First-principles data

Formula & Symmetry & System & Theory & Remark & Theoretical E_g [eV] & expt. \\
\hline
trigonal AlIn₂N₂Sb & P3m1 & - & HSE06 & - & 0.00 & - \\
rhombohedral In₇P₆Sb & R3m & +4.5% shear deformation between [1-100] and [11-20] & r²SCAN+SOC & - & 0.00 & - \\
cubic Ni₄AlCa & F-43m & - & HSEsol & - & 0.00 & - \\
tetragonal AgPrO & P4/nmm & - & HSE06 & - & 0.00 & - \\
rhombohedral ZnCdSeTe & R3m & under biaxial strain of +0.8% in the (10-10) plane & SCAN+rVV10 & - & 0.97 & - \\
rhombohedral InLiNa₂Cl₆ & R3 & - & HSE06 & - & 5.36 & - \\
tetragonal ZnPt₄ & I4/m & - & LDA (VWN) & - & 0.00 & - \\
trigonal Pt₂Hf₂Se₇Te & P3m1 & - & LDA (VWN) & doubtful: the gap is so narrow that the bands may be crossed or inverted & 0.06 & - \\
trigonal SnAu₂STe₂ & P3m1 & - & HSE06 & - & 0.00 & - \\
Mg2SeTe & P3m1 & at 4.5 GPa & LDA & - & 1.90 & - \\
tetragonal ZrCo₂Ge₂ & I4/mmm & - & WC & - & 0.00 & - \\
cubic IrTaGe & F-43m & using the TaIrSi cell parameters & LDA & - & 0.92 & unstrained IrTaGe (cubic half-Heusler (LiAlSi-type), F-43m): band gap 1.64 eV (ceramic, 300 K, UV-vis diffuse reflectance) \\
rhombohedral InAl₃AsBi₃ & R3m & - & HSE12 & - & 0.00 & - \\
AgInSTe & I212121 & - & HISS & - & 1.52 & - \\
monoclinic ZnCdBeS₃ & Cm & - & DD-r²SCANH & - & 3.87 & - \\
Mg2Sb2S4BrCl & Cm & - & HSE06 & - & 2.63 & - \\
Ba2Zn4Al2SiGe & Amm2 & -2.25% uniaxial strain along [001], other dimensions held & HSE06 & - & 0.00 & - \\
cubic HfCaF₆ & - & - & PBEsol0+SOC & - & 10.35 & - \\
orthorhombic Cu₂RhPt & Cmmm & - & PBEsol & - & 0.00 & - \\
rhombohedral PdPt₄ & R-3m & - & LDA & - & 0.00 & - \\
trigonal AlGa₄YN₆ & P3m1 & - & LDA & - & 1.89 & - \\
trigonal K₂FrF₃ & P-3m1 & - & HSE06 & - & 7.07 & - \\
Cu2MnSnOSe3 & Cm & - & PBEsol+SOC & - & 0.00 & - \\
hexagonal TlRbS₂ & P-6m2 & - & LDA (VWN) & - & 1.06 & - \\